{"compound": "cristobalite-type BPO4", "space_group": "I-4", "system": "at 4.5 GPa", "method": "DFT-PBEsol", "remark": "without LO-TO splitting", "highest phonon wavenumber at q = 0 (without LO–TO splitting) [cm^-1]": 1089}
{"compound": "AlAs", "method": "PBEsol on HSE06 bands+SOC", "directionally averaged electron mobility at 300 K [cm²/(V s)]": 457.4, "directionally averaged electron mobility in the plane of the applied strain at T = 300 K [cm²/(V s)]": 457.4, "out-of-plane electron mobility at 300 K under in-plane strain [cm²/(V s)]": 457.4, "p-type carrier mobility at 300 K (orientational average) [cm²/(V s)]": 187.7, "μh (strain-plane average, 300 K) [cm²/(V s)]": 187.7, "hole mobility μh normal to the plane of strain at 300 K [cm²/(V s)]": 187.7, "experiment": "electron mobility = 180 cm²/(V s) (cubic, 300 K), hole mobility = 200 cm²/(V s) (291 K)"}
{"compound": "ordered Hf₀.₇₅Zr₀.₂₅N", "space_group": "Pm3̄m, #221", "method": "WC", "remark": "doubtful: it includes the strain energy of another functional's geometry", "alloy formation enthalpy from the Fm3̄m parent compounds ZrN and HfN [meV/atom]": 0.429}
{"compound": "MoWC", "space_group": "I4₁md, #109", "method": "PET-OMat-S (machine-learned potential)", "stiffness matrix element C44 [GPa]": 146.3, "polycrystalline Poisson's ratio ν (Hill average)": 0.253, "polycrystalline longitudinal sound velocity [km/s]": 6.117, "polycrystalline shear wave velocity [km/s]": 3.518, "Debye temperature (elastic) [K]": 499.3}
{"compound": "SrLi", "space_group": "Pm-3m", "method": "DFT-r2SCAN", "electron-phonon coupling constant λ": 0.336, "electronic mean free path ℓ at 300 K [nm]": 13.71}
{"compound": "Mo₂WTa", "space_group": "F4̄3m, #216", "method": "PW91", "electronic density of states near the Fermi level (within about 0.2 eV) [states/eV per atom]": 0.433, "mean Fermi velocity ⟨vF⟩ [10⁵ m/s]": 7.444}
{"compound": "antifluorite K₂S", "method": "PBE+D3(BJ)", "volume [Å³ per atom]": 33.3, "experiment": "volume = 33.65 Å³/atom (diffraction)"}
{"compound": "cubic diamond (C)", "system": "+1.6% axial strain in the [001] direction", "method": "MEAM (force field)", "energy relative to the unstrained structure [meV/atom]": 1.787, "uniaxial stress (+ tensile, − compressive) [GPa]": 6.423}